Calculated properties

* SrNaInHg in P4/nmm, no. 129, 1:1 superlattice: r2SCAN volume 29.2 Å³ per atom
* zinc thioaluminate, atomically thin sheet: r2SCAN (remark: doubtful) work function 3.06 eV
* NaAgO in Pmmm, no. 47, 1:1 superlattice: LDA theoretical band gap 0.00 eV
* dhcp Pd in P63/mmc: PBE volume 15.4 Å³ per atom [experiment: Pd (Fm-3m): volume = 14.71 Å³/atom (diffraction)]
* In3GaSe2S2 in P3m1: SCAN hole mass (harmonic mean over directions) 0.299 m_e
* cadmium(II) iodide, atomically thin sheet, 2L, θ = 180°, I aligned over a deeper I atom: HSE06 electron affinity 3.84 eV
* tungsten disulphide, atomically thin sheet, double layer, interlayer rotation 180°, S at the W top site: PBE+D3(BJ) electron affinity 3.92 eV
* Ta2PSbS2 in Cm: PBEsol (remark: doubtful: it includes the strain energy of another functional's geometry) energy of formation -0.66 eV per atom
* ordered Hf$_{0.5}$Zr$_{0.5}$O$_2$ in Pmma, no. 51, 2:2 superlattice: r2SCAN theoretical band gap 4.52 eV
* indium monosulfide, atomically thin sheet, bilayer, parallel stacking, S over S: PBE0@PBE ionization potential 7.04 eV
* chalcopyrite magnesium germanium phosphide: PBEsol hole mass (harmonic mean over directions) 0.266 m_e
* CuAu-ordered GaP$_{0.5}$As$_{0.5}$: PBEsol density 4.775 g/cm³, mean distance to the nearest neighbour 2.388 Å, lattice constant a 3.923 Å, lattice constant c 5.545 Å, mean distance from Ga to its 4 nearest neighbours 2.402 Å